Computed values

## Ga3P2Sb (I-4m2), +2.4% biaxial strain in the (001) plane, other dimensions held
HSE03 results
calculated smallest direct gap: 0.890 eV
experimental value: Ga3P2Sb (alloy, F-43m): band gap = 1.65 eV (film)

## monoclinic LaNbO₄, +2% biaxial strain in the (010) plane, other dimensions held
r2SCANh results
calculated smallest direct gap: 5.175 eV
experimental value: LaNbO4 (C2/c): optical gap = 4.35 eV (from a fit that allows for excitons, at an unstated temperature, by diffuse reflectance, on a powder)

## AgAlS₂ (R3̄m, rhombohedral), -1% biaxial strain in the (0001) plane
DD-RSH-CAM results
calculated smallest direct gap: 3.122 eV
experimental value: unstrained AgAlS2 (I-42d): band gap = 3.13 eV (single crystal, room-temperature gap)

## SrCa2S3 (P-3m1), on the lattice of SrCa2Se3
OFR2 results
calculated smallest direct gap: 3.330 eV

## Ga₂TiO₅ (Cmcm, orthorhombic)
DFT-HSE06 results
calculated smallest direct gap: 4.725 eV

## YScCu₂O₂Te₂ (P4mm, tetragonal)
HSEsol results
calculated smallest direct gap: 1.993 eV

## YTeBr (Pmmn, orthorhombic)
r2SCAN+D3(BJ) results
calculated smallest direct gap: 1.767 eV

## PbSi₃Ge₄ (Pm, monoclinic)
DFT-HSE06 results
calculated smallest direct gap: 0.744 eV

## BTe (Fmm2, orthorhombic)
r2SCAN+D3(BJ) results
calculated smallest direct gap: 2.675 eV

## α-Bi₂SeO₅, +0.8% biaxial strain in the (100) plane
AK13 results
calculated smallest direct gap: 3.890 eV

## Zn₄SiGeO₈ (F4̄3m, cubic)
DFT-PBEsol results
calculated smallest direct gap: 1.911 eV

## BaMgOS (P6₃mc, hexagonal), on the lattice of BaCdOS
HISS+SOC results
calculated smallest direct gap: 4.952 eV

## MgZn5Te6 (P3m1)
N12 results
calculated smallest direct gap: 1.285 eV

## Al₃B₂As₅ (R3m, rhombohedral), +2.4% biaxial strain in the (10-10) plane, other dimensions held
DFT-HSE06 results
calculated smallest direct gap: 1.115 eV
energy relative to the unstrained cell: 15.28 meV/atom
mean in-plane stress, positive in tension: 5.063 GPa

## Sc3InN4 (Pmmn)
r2SCANh results
calculated smallest direct gap: 1.662 eV

## GaAl2P2Sb (I-4m2)
DFT-HSE06 results
calculated smallest direct gap: 1.774 eV